First-principles data

| crystal | symmetry | system | method | remark | result | observed |
|---|---|---|---|---|---|---|
| orthorhombic P | No. 38 | - | HSE12 | - | calculated max. energy gap near E_F 1.753 eV; calculated gap between the highest occupied and lowest unoccupied levels 1.753 eV | P (black phosphorus (orthorhombic), Cmce): band gap = 0.33 eV (4.4 K, scanning tunneling spectroscopy) |
| BeCdGe2As4 | I-4 | - | DSH | - | calculated max. energy gap near E_F 1.029 eV; calculated gap between the highest occupied and lowest unoccupied levels 1.029 eV | - |
| chalcopyrite ZnSiAs2 | I-42d | Te substituting for As, 1 in 16 | GGA-PBEsol | - | calculated max. energy gap near E_F 0.873 eV; calculated gap between the highest occupied and lowest unoccupied levels 0.000 eV | undoped ZnSiAs2 (I-42d): band gap = 1.74 eV (experimental pseudodirect gap quoted from Landolt-Börnstein) |
| rhombohedral GaS | No. 166 | tantalum dopant on a gallium site (Ta_Ga), 1 in 14 | AK13 | - | calculated max. energy gap near E_F 1.374 eV; calculated gap between the highest occupied and lowest unoccupied levels 1.374 eV | GaS (3-layer polytype, R-3m): band gap = 2.55 eV (film, room-temperature photoluminescence) |
| tetragonal SrAl₂Te₄ | No. 97 | neutral vacant aluminum site (Va_Al), 28-atom cell | GGA-PBEsol | - | calculated max. energy gap near E_F 0.590 eV; calculated gap between the highest occupied and lowest unoccupied levels 0.000 eV | - |
| monoclinic Ga₃As₂Sb | No. 4 | silicon dopant on a gallium site (Si_Ga) (site 1 of 3), 1 in 12 | HSE | - | calculated max. energy gap near E_F 0.492 eV; calculated gap between the highest occupied and lowest unoccupied levels 0.000 eV | - |
| tetragonal ordered Cd₀.₂₅Hg₀.₅Zn₀.₂₅S | No. 121 | antimony dopant on a sulfur site (Sb_S), 1 in 16 | r2SCAN+D3(BJ)-ATM | - | calculated max. energy gap near E_F 0.225 eV; calculated gap between the highest occupied and lowest unoccupied levels 0.000 eV | - |
| trigonal SrRuOsO₆ | No. 149 | sulfur dopant on an oxygen site (S_O), 16.7% S | r²SCAN | doubtful | calculated max. energy gap near E_F 0.281 eV; calculated gap between the highest occupied and lowest unoccupied levels 0.281 eV | - |
| Ga7NAs6 | I-4m2 | - | HSE | - | calculated max. energy gap near E_F 0.913 eV; calculated gap between the highest occupied and lowest unoccupied levels 0.913 eV | - |
| rhombohedral Sr₃Lu₄O₉ | No. 146 | - | DD-PBE0 | - | calculated max. energy gap near E_F 5.850 eV; calculated gap between the highest occupied and lowest unoccupied levels 5.850 eV | - |
| In2Ga3P4Sb | Cm | - | HSE | - | calculated max. energy gap near E_F 0.362 eV; calculated gap between the highest occupied and lowest unoccupied levels 0.362 eV | - |
| trigonal CdZn₂S₂Te | No. 156 | neutral vacant tellurium site (Va_Te), 24-atom cell | HSE | - | calculated max. energy gap near E_F 1.548 eV; calculated gap between the highest occupied and lowest unoccupied levels 1.548 eV | - |
| orthorhombic SiS2 | Ibam | V substituting for Si, 1 in 12 | HSE06+D3(BJ) | - | calculated max. energy gap near E_F 2.349 eV; calculated gap between the highest occupied and lowest unoccupied levels 2.349 eV; total magnetic moment per cell 1 μ_B; largest atomic spin magnetic moment 1.014 μ_B | - |
| M-YTaO₄ | No. 15 | niobium dopant on an yttrium site (Nb_Y), 1 in 4 | rMGGAC | - | calculated max. energy gap near E_F 2.866 eV; calculated gap between the highest occupied and lowest unoccupied levels 1.047 eV | undoped YTaO4 (C2/c): optical gap = 5.0 eV (single crystal, absorption edge from Tauc plots of polarized transmittance) |
| triclinic ScIn₅CN₅ | No. 1 | far pair | PBEsol0 | doubtful: the moment doesn't fit the electron count, so bands are partly filled on this k-mesh | calculated max. energy gap near E_F 0.407 eV; calculated gap between the highest occupied and lowest unoccupied levels 0.000 eV; total magnetic moment per cell 1.5 μ_B; largest atomic spin magnetic moment 0.604 μ_B | - |
| perovskite CuSeO3 | Pnma | Te substituting for Se, 25% Te | PBEsol+D3(BJ) | - | calculated max. energy gap near E_F 2.242 eV; calculated gap between the highest occupied and lowest unoccupied levels 0.166 eV | undoped CuSeO3 (phase not stated): band gap = 3.9 eV |
| orthorhombic K₇NbAs₄ | No. 31 | calcium dopant on a potassium site (Ca_K) (3-fold site), 1 in 14 | HISS | - | calculated max. energy gap near E_F 0.875 eV; calculated gap between the highest occupied and lowest unoccupied levels 0.824 eV; total magnetic moment per cell 1 μ_B; largest atomic spin magnetic moment 0.079 μ_B | undoped K7NbAs4 (Pmn21): band gap = 1.8 eV |
| LaCuO3 | Ama2 | Zr substituting for La, 1 in 8 | DD-r2SCANH | - | calculated max. energy gap near E_F 1.233 eV; calculated gap between the highest occupied and lowest unoccupied levels 0.527 eV; total magnetic moment per cell 1 μ_B; largest atomic spin magnetic moment 0.445 μ_B | - |
| rhombohedral SrMgS₂O₈ | No. 148 | neutral vacant oxygen site (Va_O) (4-fold site), 48-atom cell | HSE | - | calculated max. energy gap near E_F 6.567 eV; calculated gap between the highest occupied and lowest unoccupied levels 6.567 eV | - |
| orthorhombic ordered ZrBr₀.₅Cl₂.₅ | No. 38 | sulfur dopant on a chlorine site (S_Cl) (site 1 of 3), 1 in 20 | HSE06+D3(BJ) | - | calculated max. energy gap near E_F 1.026 eV | - |
| orthorhombic ordered Ga₀.₆Al₀.₄P₀.₈Sb₀.₂ | No. 44 | neutral phosphorus-on-gallium antisite defect (P_Ga) (site 1 of 3), 50-atom cell | HSE | - | calculated max. energy gap near E_F 0.617 eV; calculated gap between the highest occupied and lowest unoccupied levels 0.617 eV | - |
| Rb2TaSCl5 | I4mm | Sb substituting for S, 1 in 4 | DFT-LDA | - | calculated max. energy gap near E_F 1.085 eV; calculated gap between the highest occupied and lowest unoccupied levels 0.000 eV | - |
| monoclinic ordered SrZr₀.₅Ti₀.₅O₃ | No. 12 | neutral titanium-on-strontium antisite defect (Ti_Sr), 30-atom cell | DD-r2SCANH | - | calculated max. energy gap near E_F 1.957 eV; calculated gap between the highest occupied and lowest unoccupied levels 1.747 eV; total magnetic moment per cell 2 μ_B; largest atomic spin magnetic moment 0.805 μ_B | - |
| trigonal Li₂HfBr₆ | No. 162 | neutral interstitial fluorine (Fᵢ), 27-atom cell | HSE06+D3(BJ) | - | calculated max. energy gap near E_F 2.509 eV; calculated gap between the highest occupied and lowest unoccupied levels 1.622 eV; total magnetic moment per cell 1 μ_B; largest atomic spin magnetic moment 0.457 μ_B | - |